DFT results

We ran r2SCAN meta-GGA on ThNi5H6 (P3m1) and found that its formation energy is -0.2 eV per atom.

When CaMn2SnBi (P3m1) is calculated with r2SCAN meta-GGA, the formation energy is -0.3 eV per atom.

Experiment gives RbOH (P21/m) a formation enthalpy of -418 kJ/mol (298.15 K). When RbOH (Cmc2_1, no. 36) is calculated with r2SCAN+D3, the formation energy is -1.5 eV per atom.

In experiments on FeCl3 (R-3), the formation enthalpy is -399.49 kJ/mol (298.15 K). We ran r2SCAN+U+rVV10 on FeCl3 (Pnnm, no. 58) and found that its formation energy is -1.0 eV per atom.

Experiment gives VBr3 (R-3) a formation enthalpy of -107 kcal/mol, or -1.16 eV/atom (298 K). We ran r2SCAN+rVV10 on VBr3 (R-3) and found that its formation energy is -1.2 eV per atom.

We ran r2SCAN+U on RbCr2F6 (P4_122, no. 91) and found that its formation energy is -3.0 eV per atom.

We ran r2SCAN meta-GGA on CdZrO3 (Pnma, no. 62) and found that its formation energy is -2.7 eV per atom.

We ran DFT (PBE) on Si3B4O12 (R3, no. 146) and found that its formation energy is -2.5 eV per atom.

When AgPdMoCl6 (C2/m) is calculated with r2SCAN+U+rVV10, the formation energy is -0.9 eV per atom.

We ran r2SCAN meta-GGA on HfTi7C (P3m1, no. 156) and found that its formation energy is -0.2 eV per atom.

When 6H-BaFeO3 (P6_3/mmc, no. 194) is calculated with r2SCAN+U, the formation energy is -2.2 eV per atom.

We ran r2SCAN meta-GGA on RhTaO4 (I41md) and found that its formation energy is -2.2 eV per atom.

We ran DFT (PBE) on LuScO3 (Pnma, no. 62) and found that its formation energy is -3.5 eV per atom.

Measurements on NaZnF3 (Pnma) find a formation enthalpy of -2.785 eV/atom (powder, 298 K, solution calorimetry in nitric acid). We ran r2SCAN meta-GGA on NaZnF3 (R3, no. 146) and found that its formation energy is -2.8 eV per atom.

When K3TiCl3F3 (Cmm2, no. 35) is calculated with r2SCAN+U, the formation energy is -2.8 eV per atom.

When BiCrO3 (R3c, no. 161) is calculated with r2SCAN meta-GGA, the formation energy is -1.8 eV per atom.

When YCuZn2Te4 (R3m, no. 160) is calculated with r2SCAN meta-GGA, the formation energy is -0.8 eV per atom.

We ran r2SCAN meta-GGA on LiCuFe2S4 (P-1) and found that its formation energy is -0.7 eV per atom.

When Ca(OH)2·H2O (Pmc2_1, no. 26) is calculated with r2SCAN+D3, the formation energy is -1.7 eV per atom.

We ran r2SCAN meta-GGA on rhombohedral Gd2Co7 and found that its formation energy is -0.1 eV per atom.

We ran r2SCAN+U on MgCoMnF6 (Cmm2, no. 35) and found that its formation energy is -3.0 eV per atom.

When Ba2CaBi2 (Cmc2_1, no. 36) is calculated with r2SCAN+rVV10, the formation energy is -1.2 eV per atom.

We ran DFT (PBE) on RbBa2CrTe4Br (I4/mcm, no. 140) and found that its formation energy is -1.1 eV per atom.

We ran r2SCAN meta-GGA on V6RuSi (Pm-3, no. 200) and found that its formation energy is -0.4 eV per atom.

We ran r2SCAN meta-GGA on Y5CoB (P4/nmm, no. 129) and found that its formation energy is -0.1 eV per atom.

When BaAg2PbSe4 (I222, no. 23) is calculated with r2SCAN meta-GGA, the formation energy is -0.8 eV per atom.

We ran HSE06 hybrid DFT on K2Ga2O(BO3)2 (P321, no. 150) and found that its formation energy is -2.2 eV per atom.

We ran r2SCAN+rVV10 on AgHgSBr (Pmc2_1, no. 26) and found that its formation energy is -0.3 eV per atom.

When Mg2NiRu3Sn2 (R3m, no. 160) is calculated with r2SCAN meta-GGA, the formation energy is -0.2 eV per atom.

We ran DFT (PBEsol) on CdPoO3 (R3c, no. 161) and found that its formation energy is -1.1 eV per atom.

When Ca2CrSbO6 (P21/c) is calculated with r2SCAN+U, the formation energy is -2.6 eV per atom.

When NiFeF6 (P4/m, no. 83) is calculated with r2SCAN+U, the formation energy is -2.2 eV per atom.